Computed values

Q: What does Boltzmann equation in r²SCAN, with Mg's mass set to 65.4 give for Mg$_3$WN$_4$ (Pmn2$_1$, No. 31) (temperature: 300, mass of: Mg, mass: 65.4)?
A: The Tr(κ$_{ph}$)/3 at T = 300 K from the phonon Boltzmann equation at the r2SCAN level, with one atomic species assigned a different mass is 37.11 W/(m K), the largest principal value of the r2SCAN BTE lattice thermal conductivity tensor at 300 K with the mass of one element artificially altered is 41.61 W/(m K), the lattice thermal conductivity along the least conductive direction at 300 K (BTE, r2SCAN, one element's atomic mass modified) is 31.19 W/(m K), the lattice thermal conductivity anisotropy κ$_{max}$/κ$_{min}$ at 300 K with one element's mass changed (BTE, r2SCAN) is 1.33, the r2SCAN BTE isotope-pure κ$_{ph}$ at T = 300 K, averaged over directions, with one element assigned a different mass is 40.78 W/(m K) and the mean relative phonon linewidth at 300 K (BTE, r2SCAN, one element's mass changed) is 0.69 %.

Q: What does r2SCAN give for SrHg$_3$ (P6$_3$/mmc, No. 194)?
A: The crystal density is 10.52 g cm⁻³, the energy relative to competing phases is -14 meV/atom, the cohesive energy is 1.26 eV per atom and the density of states at the Fermi energy is 0.51 per eV per atom.

Q: What does the bands' velocities (r²SCAN, with PBEsol's spin-orbit correction) give for Sr2IrO3 (Immm)?
A: The r2SCAN plasma energy including any spin-orbit correction is 3.10 eV.

Q: What does r²SCAN+rVV10 give for BaSe$_3$ (barium triselenide) (Aea2, No. 41)?
A: The ΔH$_f$ is -1.20 eV per atom.

Q: What does r²SCAN+rVV10 give for a (100) slab of Nb$_8$Mo (Fmmm, No. 69)?
A: The WF is 4.66 eV.

Task: estimate the HSE06 result for orthorhombic barium metaniobate (C222$_1$, No. 20).
Answer: calculated band-gap energy 4.60 eV
Experimentally, it has a band gap of 3.84 eV (powder, diffuse reflectance).

Task: estimate the r2SCAN result for CdGaSbTe (Pmn2$_1$, No. 31).
Answer: ΔH$_f$ -0.37 eV per atom

Task: estimate the r2SCAN result for a (110) slab of Heusler Ni$_2$MnSb (Fm$\bar{3}$m, No. 225).
Answer: WF 4.39 eV